DFT results

When Sc3AlN (space group Pm-3m) is calculated with PBEsol, the heat of formation is -1.16 eV/atom.

When CdCSe3 (space group R-3c) is calculated with PBE, the compression modulus is 38 GPa.

We ran PBEsol on NiCu2In (space group F-43m) (remark: without LO-TO splitting) and found that its ω_max(Γ) is 218 cm-1.

Measurements on Al4C3 (R-3m) at ambient pressure find a volume of 11.42 Å³/atom (diffraction). We ran PET-OMAD-S (machine-learned potential) on rhombohedral Al4C3 (space group R-3m) (at 15 GPa) and found that its atomic volume is 10.6 Å3/atom.

When Na2S (Fm-3m) is measured, the volume is 23.39 Å³/atom (diffraction). When antifluorite disodium sulfide is calculated with PBE, the atomic volume is 23.6 Å3/atom.

We ran rev-vdW-DF2 on KTaO3 (space group Pm-3m) (+0.75% biaxial strain in the (001) plane) and found that its elastic strain energy is 2.258 meV/atom and its average in-plane stress (σxx + σyy)/2 (tensile > 0) is 3.532 GPa.

We ran LDA on AlTa (space group P4/mmm) and found that its mean density of states in a window of roughly ±0.2 eV centred on EF is 0.342 states/eV per atom and its average band velocity magnitude at EF is 5.506 10⁵ m/s.

When Zn2STe (space group P-4m2) (+2.4% biaxial strain in the (001) plane) is calculated with PBEsol, the conduction-band effective mass is 0.12 m₀.

We ran PBEsol on AuHf2 (space group I4/mmm) and found that its ρ0λ within the basal plane is 18.88 10⁻¹⁶ Ω m² and its ρ0 × λ (∥ c) is 21.36 10⁻¹⁶ Ω m².

When B2 MoTa is calculated with SCAN, the atomic volume is 16.4 Å3/atom.

When VNa3Se4 (space group I-43m) is calculated with GW (G₀W₀@PBE), the theoretical smallest direct gap is 1.842 eV.

In experiments on InAs (F-43m) at ambient pressure, the band gap is 0.35 eV (bulk). We ran PBE on zinc-blende indium(III) arsenide (space group F-43m) (at 3 GPa) and found that its theoretical electronic band gap is 0.00 eV.